Calculated properties

## NbNi₂ intermetallic (space group Fd-3m), -1.6% biaxial strain in the (001) plane
r2SCAN results
DOS within ~0.2 eV of E_F: 1.611 states/eV per atom
energy difference ΔE with respect to the unstrained lattice: 6.579 meV atom⁻¹
average in-plane stress (tensile positive): -5.262 GPa

## MgHgS2 (space group Pmc21)
SCAN results
directional harmonic mean hole mass ⟨1/m_h*⟩⁻¹: 0.538 m_0

## RuIrCu₂Al₂ intermetallic (space group Fmm2)
PBEsol results
volume: 13.4 Å³/atom

## NaCuCdS2 (space group P3m1), at 1.5 GPa
HSE06 results
volume: 19.7 Å³/atom

## ZrTaNb₆ intermetallic (space group Amm2)
PBEsol results
lowest zone-center optical phonon frequency (negative if imaginary): 89.01 cm⁻¹

## CaCdC2O6 (space group R-3), on the lattice of CaMgC2O6
r2SCAN results
remark: without LO-TO splitting
ω_max(Γ): 1492 cm⁻¹

## SbGaO₃ (space group Cm)
MACE-MPA-0 (machine-learned potential) results
K_0: 66 GPa

## Cu2Tl2SiGeSe8 (space group C2)
HSE06 results
computed E_g (direct): 1.195 eV

## thallium iron selenide TlFeSe₂ (space group C2/m), -2% uniaxial strain along [010]
LDA results
remark: not the ground state; doubtful
DOS within ~0.2 eV of E_F: 0.675 states/eV per atom

## Pd₂PtSn₄ intermetallic (space group C2/m), on the lattice of Pd2NiSn4
optPBE-vdW results
DOS within ~0.2 eV of E_F: 0.374 states/eV per atom

## AlSBr (space group R3m)
HSE06+D3 results
computed electronic band gap: 3.57 eV

## AgCuBi₂O₂S₂ (space group P-4m2)
LDA results
electron effective mass: 0.22 m_0

## tetrataenite (FeNi), +2.4% uniaxial strain along [001]
PBEsol+SOC results
total magnetic moment per atom: 1.57 μB/atom
experimental value: unstrained Fe0.5Ni0.5 (alloy, Fm-3m): saturation moment per atom 1.65 μB (magnetisation)

## nickel nitride Ni₃N₂ (space group R-3c)
HSE06 results
remark: doubtful: it relaxed to a cell whose proportions differ from the given one's by over 8%
heat of formation: 0.58 eV per atom

## gallium monosulfide (space group R-3m), +2.4% uniaxial strain along [11-20]
HSE06+D3 results
computed electronic band gap: 2.32 eV
experimental value: GaS (3-layer polytype, R-3m): band gap 2.55 eV (film, room-temperature photoluminescence)

## TiTaCo₃Ir intermetallic (space group R3m)
WC results
DOS within ~0.2 eV of E_F: 1.484 states/eV per atom
spin polarisation in the vicinity of the Fermi level: -0.77 %
maximum local spin moment: 0.271 μ_B